DFT results

compound  symmetry  measured  functional  remark  highest Γ-point phonon frequency [cm^-1]
ZrW2O8  P213  highest zone-centre phonon = 1030 cm⁻¹ (powder, 298 K, Raman)  r²SCAN  without LO-TO splitting  1036
TaV₂O₆  P1, triclinic  -  r2SCAN+U  without LO-TO splitting  828
PbRe2O8  P-3  -  r²SCAN  without LO-TO splitting  1010
RhVO4  I41md  -  r²SCAN  without LO-TO splitting  809
HP-bismuth sesquioxide  P31c, trigonal  -  r2SCANh  without LO-TO splitting  581
AlB3O6  P63/m  -  r²SCAN  without LO-TO splitting  1514
KLiLaTaO₅  P4/nmm, tetragonal  -  r²SCAN  without LO-TO splitting  840
TaVO₅  Pnma, orthorhombic  -  r2SCAN+U+rVV10  without LO-TO splitting  1078
Cs₂Tl₈Al₁₀HfGe₉O₄₀  P1, triclinic  -  HSE06  without LO-TO splitting  1014
In2Ge2O7  Fd-3m  -  HSE06  without LO-TO splitting  829
HfOBr2  Immm  -  r²SCAN  without LO-TO splitting  457
Sr₃Ta₆Si₄O₂₆  P-62m, hexagonal  -  r2SCANh  without LO-TO splitting  1173
Cu₃Al₁₃O₂₆H₁₀  R-3m, rhombohedral  -  r²SCAN  without LO-TO splitting  2069
Li₂Sn₂Te₃  R-3m, rhombohedral  -  HSE06+D3  without LO-TO splitting  319
Ge₅Si₃Se₈S₈  P222, orthorhombic  -  HSEsol  without LO-TO splitting  620
NaLiBeF₄  I-4, tetragonal  -  r²SCAN  without LO-TO splitting  797
CaNb2O4  Pbcm  -  HSE06  without LO-TO splitting  732
AlN  I-43d  AlN (F-43m): highest zone-centre phonon = 646 cm⁻¹ (film, infrared spectroscopic ellipsometry)  r²SCAN  without LO-TO splitting  741
Mg₃ZnSi₃As₆Te  R3, rhombohedral  -  r2SCANh  without LO-TO splitting  403
MgTi2O5  Cc  MgTi2O5 (Cmcm): highest zone-centre phonon = 784 cm⁻¹ (at room temperature, by Raman spectroscopy, on a powder)  r²SCAN  without LO-TO splitting  790
NdTiNbO₆  P2₁/c, monoclinic  -  r2SCANh  without LO-TO splitting  880
BeGaAsTe  Pmn21  -  r2SCAN+rVV10  without LO-TO splitting  536
Gd₂CuTiO₆  Pmc2₁, orthorhombic  -  r2SCAN+U  without LO-TO splitting  741
Ti₃SnO₈  Immm, orthorhombic  -  B3LYP  without LO-TO splitting  789